Crystal & Space group & Functional & Remark & ΔE$_f$ [eV atom⁻¹] & measured \\
\hline
L12 FePd$_3$ & Pm$\bar{3}$m & DFT (PBE) & - & -0.10 & formation enthalpy = -63.99 kJ/mol (high-temperature direct synthesis calorimetry) \\
rock-salt RbI & Fm-3m & PBE+D3 & - & -1.53 & formation enthalpy = -334 kJ/mol (cubic, 298 K) \\
3R-copper indium oxide & - & PBE0 & - & -1.24 & - \\
orthorhombic silver tungstate (Ag$_2$WO$_4$) & Pnn2 & r2SCAN, corrected for spin-orbit coupling & - & -1.40 & Ag2WO4 (phase not stated): formation enthalpy = -965.71 kJ/mol \\
arcanite (potassium sulfate) & - & PBE0 & - & -1.95 & formation enthalpy = -1437.8 kJ/mol (arcanite, 298 K) \\
Ni2HfGa & Fm-3m & r2SCAN meta-GGA & - & -0.56 & - \\
monoclinic Na$_2$In$_2$GeS$_6$ & Cc & r2SCAN meta-GGA & - & -0.92 & - \\
cubic Ru$_2$TiSi & Fm$\bar{3}$m & HSE06+D3 & - & -1.28 & - \\
Co2FeSi & Fm-3m & AM05 & - & -0.41 & formation enthalpy = -154 kJ/mol (powder, 298 K, high-temperature direct synthesis calorimetry) \\
paraelectric rubidium dihydrogen phosphate & I$\bar{4}$2d & revPBE & - & -1.69 & formation enthalpy = -2.0336 eV/atom (298 K) \\
B2 cobalt aluminide & - & r2SCANh & - & -0.51 & formation enthalpy = -108.4 kJ/mol, or -0.5616 eV/atom (B2) \\
MoOCl2 & C2/m & HSE06+D3 & - & -1.34 & formation enthalpy = -126 kcal/mol (298 K) \\
Ag2Mo2O7 & P-1 & PBE+U & it relaxed far from the starting structure & -1.49 & - \\
Cs2CdGe3Se8 & P212121 & r2SCAN+rVV10 & - & -0.75 & - \\
anti-CdCl2-type diyttrium carbide & - & BEEF-vdW & - & -0.31 & - \\
orthorhombic Li$_2$Mo$_2$O$_5$(SeO$_3$)$_2$ & Pmn2$_1$ & optB86b-vdW & - & -1.73 & - \\